First-principles data

Mo2 Ni1 Ru1 Si2 [F4̄3m, No. 216] by PBEsol → V/N 15 Å³/atom
Ag1 Ba2 Pd2 [C2/c, No. 15] by HSE06 → V/N 27 Å³/atom
La2MnIr3As4 [P-4m2] by SevenNet-0 (machine-learned potential) → V/N 19 Å³/atom
Mo1 N1 [P6₃/mmc, No. 194], uniaxially strained by +0.8% along [11̄00] by PET-OMat-S (machine-learned potential) → V/N 10 Å³/atom [lab value: unstrained Mo1 N1 (P63mc): volume = 10.01 Å³/atom (diffraction)]
ordered LiCd₀.₅Mg₀.₅ [F4̄3m, No. 216] by PBEsol → V/N 19 Å³/atom
In1 N2 Y3 [P6₃/mmc, No. 194], under an applied pressure of 16 GPa by TM → V/N 17 Å³/atom
Cd1 Na1 Pb1 Sb1 [F4̄3m, No. 216] by MACE-MPA-0 (machine-learned potential) → V/N 29 Å³/atom
3R-InSe, uniaxially strained by +2% along [11̄00] by PET-OMAD-S+D3(BJ) (machine-learned potential) → V/N 28 Å³/atom
Li5 P1 S1 [P4/mmm, No. 123] by HSE06 → V/N 14 Å³/atom
Ir3 Te4 [R3̄m, No. 166], +1.6% isotropic strain within the (112̄0) plane by PBEsol → V/N 23 Å³/atom
Fe1 Mo6 Nb8 Ni1 [Fmmm, No. 69], under an applied pressure of 3 GPa by PBEsol → V/N 16 Å³/atom
TaC [P-62m], -2% biaxial strain in the (10-10) plane by MACE-MPA-0 (machine-learned potential) → V/N 12 Å³/atom [lab value: unstrained TaC (Fm-3m): volume = 11.04 Å³/atom (diffraction)]
In4GaSb2As3 [Cm], -0.5% biaxial strain in the (100) plane by GAM → V/N 32 Å³/atom
Cu2 Mo1 Pt3 [P4/mmm, No. 123], -1% isotropic strain within the (001) plane by r2SCAN → V/N 14 Å³/atom
In3 S1 [Imm2, No. 44] by PET-OMAD-S (machine-learned potential) → V/N 25 Å³/atom
P5 Y1 [P2₁/m, No. 11], uniaxially strained by +3% along [100] by r2SCAN → V/N 21 Å³/atom
N2 Na2 Si1 [C2/m, No. 12] by HSE06 (remark: doubtful) → V/N 16 Å³/atom
Ru7 V6 [R3̄m, No. 166] by PET-OMat-S (machine-learned potential) → V/N 14 Å³/atom
Bi1 P3 Y4 [Pm3̄m, No. 221], under an applied pressure of 2 GPa by HSE06 → V/N 24 Å³/atom
Ga5 Rh1 U1 [P4/mmm, No. 123] by PBEsol → V/N 17 Å³/atom
Bi1 La3 Se2 [P3̄m1, No. 164], +0.5% isotropic strain within the (0001) plane by BEEF-vdW → V/N 32 Å³/atom
Hf2 S2 Se4 Sn1 [P3m1, No. 156] by rev-vdW-DF2 → V/N 24 Å³/atom
ZrGeO4 [Cmmm] by PBEsol → V/N 11 Å³/atom [lab value: ZrGeO4 (I41/a): volume = 10.41 Å³/atom (diffraction)]
Al3 N4 Y1 [R3m, No. 160] by PBEsol → V/N 12 Å³/atom